Simulation summary

Within r2SCAN meta-GGA, CsHoK$_{2}$O$_{8}$P$_{2}$ in P-3m1 is found to have a ΔH$_{f}$ of -2.83 eV atom⁻¹. Within r2SCAN meta-GGA, GeO$_{3}$Ra in R-3m is found to have a cell volume per atom of 13.7 Å3/atom. ZrVCl6 in P-31c was studied in Boltzmann equation in r2SCAN+U+rVV10 (remark: without scattering by spins), where its lattice thermal conductivity κ$_{l}$ along the lowest-conductivity direction at 300 K, calculated using r²SCAN+U with a dispersion correction equals 0.69 W/(m·K), its phonon thermal conductivity anisotropy factor at 300 K (most over least conductive direction, vdW-corrected r2SCAN+U) equals 4.22 and its average lattice thermal conductivity at 300 K (dispersion-corrected r2SCAN+U) equals 2.16 W/(m·K). O$_{4}$VZn$_{2}$ in P4$_{1}$22 was studied in r2SCAN meta-GGA, where its ΔH$_{f}$ equals -2.04 eV atom⁻¹. Within HSE06 hybrid DFT, Mn$_{6}$O$_{12}$Rb in P-1 is found to have a theoretical band gap in the presence of spin-orbit coupling of 1.47 eV. Within r2SCAN meta-GGA, Ge$_{2}$OSc$_{2}$Y$_{2}$ in I4/mmm is found to have a bulk modulus B$_{0}$ of 98 GPa. The (10-12) surface of InScTm in P6$_{3}$/mmc was studied in r2SCAN meta-GGA, where its workfunction equals 3.59 eV. Within r2SCAN meta-GGA, SiTa$_{3}$ in P4$_{2}$/n is found to have a volumetric mass density of 14.12 g/cc, an E$_{compound}$ − E$_{competing}$ phases of -22 meV atom⁻¹, an atomization energy per atom of 7.62 eV atom⁻¹ and a N(E$_{F}$) of 0.49 per eV per atom. Experiment gives it a density of 14.11 g/cm³ (PTi3 type). Within HSE06 hybrid DFT, B$_{2}$MgO$_{6}$Zr in R-3 is found to have a κ$_{lat}$ (a axis, 300 K, HSE06 BTE) of 9.55 W/(m·K), a b-axis lattice thermal conductivity at 300 K (HSE06, phonon BTE) of 9.55 W/(m·K), a HSE06 lattice thermal conductivity κ$_{lat}$ in the c direction at 300 K from the phonon Boltzmann equation of 7.00 W/(m·K), a phonon mean free path at which the normalized cumulative κ$_{L}$ reaches 0.5 (BTE with HSE06, T = 300 K) of 28.4 nm, an isotopically pure mean κ$_{L}$ at 300 K (HSE06, BTE) of 8.97 W/(m·K) and a 4ph share of the total scattering rate of heat-carrying phonons at 300 K (HSE06 phonon BTE) of 4.7 %. The (110) surface of CeO$_{4}$Sr$_{2}$ in Pbam was studied in r2SCAN meta-GGA, where its surface energy equals 1.05 J m-2. δ-WN in P-6m2 was studied in DFT (PBEsol), where its bulk modulus B$_{0}$ equals 407 GPa. Measurements on WN (P-6m2) find a bulk modulus of 383 GPa. The (1-10) surface of AsCsS$_{4}$Sb in P-1 was studied in r2SCAN+rVV10, where its surface energy equals 0.33 J m-2.